{"formula": "SrCaMg4Zn2Sn2", "sg": "Amm2", "xc": "r²SCAN", "density of states within about 0.2 eV of the Fermi level [states/eV per atom]": 0.354}
{"formula": "yttrium gallium telluride Y2GaTe", "sg": "R-3m", "xc": "MS2", "density of states within about 0.2 eV of the Fermi level [states/eV per atom]": 0.397, "mean Fermi velocity [10⁵ m/s]": 5.427}
{"formula": "potassium nickel selenide KNi2Se2", "sg": "I4/mmm", "xc": "LDA", "density of states within about 0.2 eV of the Fermi level [states/eV per atom]": 1.035}
{"formula": "ordered Hf0.5Ti0.5Se2", "sg": "P2/m", "case": "at 2 GPa", "xc": "HSE06+D3(BJ)", "density of states within about 0.2 eV of the Fermi level [states/eV per atom]": 0.067}
{"formula": "Sc4CSeS2", "sg": "P2/m", "xc": "LDA", "density of states within about 0.2 eV of the Fermi level [states/eV per atom]": 0.350}
{"formula": "intermetallic MnPt5", "sg": "Cmmm", "xc": "GGA-PBEsol", "density of states within about 0.2 eV of the Fermi level [states/eV per atom]": 1.070, "spin polarisation near the Fermi level [%]": 23.83, "shear modulus (Hill average) [GPa]": 92.14, "Young's modulus (Hill average) [GPa]": 246.9, "largest spin moment on one atom [μB]": 3.720, "Poisson's ratio (Hill average)": 0.340}
{"formula": "MnAl (manganese aluminum)", "sg": "P4/mmm", "case": "at 15 GPa", "xc": "WC", "remark": "doubtful: the cells may differ in a second way, such as a distortion that only some of them made, so their differences needn't come from the stated change", "density of states within about 0.2 eV of the Fermi level [states/eV per atom]": 1.032, "mean Fermi velocity [10⁵ m/s]": 2.817}
{"formula": "titanium gallium germanide Ti2GaGe3", "sg": "Amm2", "xc": "GGA-PBEsol", "density of states within about 0.2 eV of the Fermi level [states/eV per atom]": 0.315, "shear modulus (Hill average) [GPa]": 89.27, "Young's modulus (Hill average) [GPa]": 215.2, "Poisson's ratio (Hill average)": 0.206, "longitudinal speed of sound in a polycrystal [km/s]": 5.938, "transverse speed of sound in a polycrystal [km/s]": 3.615}
{"formula": "intermetallic Hf3Ni", "sg": "P4/mmm", "xc": "rev-vdW-DF2", "density of states within about 0.2 eV of the Fermi level [states/eV per atom]": 0.903, "mean Fermi velocity [10⁵ m/s]": 3.113}
{"formula": "L12 TaRh3", "case": "+2.4% uniaxial strain along [001]", "xc": "GGA-PBEsol", "density of states within about 0.2 eV of the Fermi level [states/eV per atom]": 0.539, "mean Fermi velocity [10⁵ m/s]": 5.219, "energy relative to the unstrained cell [meV/atom]": 8.587, "uniaxial stress, positive in tension [GPa]": 7.998}
{"formula": "TaNiSi", "sg": "F-43m", "case": "+2% biaxial strain in the (001) plane, other dimensions held", "xc": "WC", "density of states within about 0.2 eV of the Fermi level [states/eV per atom]": 0.775, "mean Fermi velocity [10⁵ m/s]": 3.663}
{"formula": "Fe3Si (triiron silicide)", "sg": "Fm-3m", "case": "-1.2% uniaxial strain along [110]", "observed": "unstrained Fe3Si (Fm-3m): ordered moment = 1.2 μB (for Fe)", "xc": "HSE", "density of states within about 0.2 eV of the Fermi level [states/eV per atom]": 0.243, "spin polarisation near the Fermi level [%]": -2.10, "largest spin moment on one atom [μB]": 2.943}
{"formula": "kotulskite (palladium monotelluride)", "case": "-0.5% biaxial strain in the (0001) plane", "xc": "r²SCAN", "density of states within about 0.2 eV of the Fermi level [states/eV per atom]": 0.515, "mean Fermi velocity [10⁵ m/s]": 5.772, "energy relative to the unstrained cell [meV/atom]": 0.547, "mean in-plane stress, positive in tension [GPa]": -0.785}
{"formula": "titanium cobalt silicide TiCoSi", "sg": "P-62m", "case": "-1.2% uniaxial strain along [11-20]", "xc": "GGA-PBEsol", "density of states within about 0.2 eV of the Fermi level [states/eV per atom]": 0.689, "energy relative to the unstrained cell [meV/atom]": 1.391, "uniaxial stress, positive in tension [GPa]": -3.207}
{"formula": "HfWCu", "sg": "P4/nmm", "xc": "AM05", "density of states within about 0.2 eV of the Fermi level [states/eV per atom]": 0.457}
{"formula": "intermetallic ZrAuCuSn", "sg": "Pmmm", "xc": "r²SCAN", "density of states within about 0.2 eV of the Fermi level [states/eV per atom]": 0.436, "mean Fermi velocity [10⁵ m/s]": 5.492, "Drude plasma energy (mean over directions) [eV]": 4.683, "resistivity times mean free path, ρλ (mean over directions) [10⁻¹⁶ Ω m²]": 14.32}
{"formula": "C54 titanium disilicide", "sg": "Fddd", "case": "+2.4% uniaxial strain along [100]", "xc": "rSCAN", "density of states within about 0.2 eV of the Fermi level [states/eV per atom]": 0.342}
{"formula": "Cu2GeTe3 (copper germanium telluride)", "sg": "Imm2", "case": "-0.75% uniaxial strain along [001]", "xc": "r2SCAN-L", "density of states within about 0.2 eV of the Fermi level [states/eV per atom]": 0.174}
{"formula": "Ti2C (dititanium carbide)", "sg": "P-3m1", "xc": "r2SCAN-L", "density of states within about 0.2 eV of the Fermi level [states/eV per atom]": 0.776}
{"formula": "La2SnSe", "sg": "R-3m", "xc": "HSE", "density of states within about 0.2 eV of the Fermi level [states/eV per atom]": 0.315, "mean Fermi velocity [10⁵ m/s]": 4.415}
{"formula": "intermetallic MoPt2Ni", "sg": "P4/mmm", "xc": "r²SCAN", "density of states within about 0.2 eV of the Fermi level [states/eV per atom]": 0.750, "mean Fermi velocity [10⁵ m/s]": 3.406, "spin polarisation near the Fermi level [%]": 64.97, "largest spin moment on one atom [μB]": 1.480}
{"formula": "intermetallic LaCu2Ag3", "sg": "P6/mmm", "xc": "GGA-PBEsol", "density of states within about 0.2 eV of the Fermi level [states/eV per atom]": 0.676, "shear modulus (Hill average) [GPa]": 33.63, "Young's modulus (Hill average) [GPa]": 90.77, "elastic constant C11 [GPa]": 147.1, "elastic constant C12 [GPa]": 77.63, "elastic constant C13 [GPa]": 78.11}
{"formula": "Hf3S3Se2Te", "sg": "P3m1", "xc": "LDA", "density of states within about 0.2 eV of the Fermi level [states/eV per atom]": 0.188}
{"formula": "intermetallic BaRh3Ga2", "sg": "P6/mmm", "xc": "r2SCAN+SOC", "density of states within about 0.2 eV of the Fermi level [states/eV per atom]": 0.402}
{"formula": "SrRu2S4O2", "sg": "C2", "xc": "HSE", "density of states within about 0.2 eV of the Fermi level [states/eV per atom]": 0.150}
{"formula": "ScSnO2", "sg": "R-3m", "case": "on the lattice of InSnO2", "xc": "rSCAN", "density of states within about 0.2 eV of the Fermi level [states/eV per atom]": 0.106}
{"formula": "D019 Fe3Ga", "sg": "P63/mmc", "case": "+0.8% uniaxial strain along [0001]", "observed": "unstrained Fe3Ga (Fm-3m): ordered moment = 2.5 μB (for Fe)", "xc": "r²SCAN", "density of states within about 0.2 eV of the Fermi level [states/eV per atom]": 0.564, "spin polarisation near the Fermi level [%]": -32.25, "largest spin moment on one atom [μB]": 2.627, "energy relative to the unstrained cell [meV/atom]": 0.689, "uniaxial stress, positive in tension [GPa]": 2.167}
{"formula": "Pd2Ga3", "sg": "P-3m1", "case": "on the lattice of Pd2Al3", "xc": "LDA", "density of states within about 0.2 eV of the Fermi level [states/eV per atom]": 0.276}
{"formula": "tantalum molybdenum nitride TaMoN2", "sg": "Cmc2_1", "case": "on the lattice of TaNbN2", "xc": "LDA", "density of states within about 0.2 eV of the Fermi level [states/eV per atom]": 0.452}
{"formula": "niobium silicide Nb5Si", "sg": "Cmmm", "xc": "rev-vdW-DF2", "density of states within about 0.2 eV of the Fermi level [states/eV per atom]": 0.869}
{"formula": "intermetallic Zn2ScPd2", "sg": "C2/m", "case": "on the lattice of Mg2ScPd2", "xc": "GGA-PBEsol", "density of states within about 0.2 eV of the Fermi level [states/eV per atom]": 0.500}
{"formula": "calcium yttrium sulfide Ca2YS3", "sg": "P-3m1", "case": "+1.5% uniaxial strain along [0001]", "xc": "mBEEF", "density of states within about 0.2 eV of the Fermi level [states/eV per atom]": 0.228, "energy relative to the unstrained cell [meV/atom]": 1.618, "uniaxial stress, positive in tension [GPa]": 1.397}